First-principles data

At the PBEsol level, orthorhombic Cs3SbO4 (Imm2) (remark: doubtful: two programs disagree under PBEsol) shows a volume of 25.9 Å³/atom.
According to HSE06, monoclinic SrCaMg4O6 (C2/m) (under biaxial strain of +1% in the (001) plane) has a calculated band gap of 4.90 eV.
At the LDA level, monoclinic WV2O6 (C2) (ferromagnetic order) shows a density of states within about 0.2 eV of the Fermi level of 0.660 states/eV per atom, a spin polarisation near the Fermi level of 19.46 % and a largest spin moment on one atom of 1.410 μB. Measurements on WV2O6 (P42/mnm) find an ordered moment of 0.9 μB (for V, neutron powder diffraction).
At the PBEsol level, rhombohedral Cs2K2HgSb2 (R-3m) shows a bulk modulus of 12 GPa.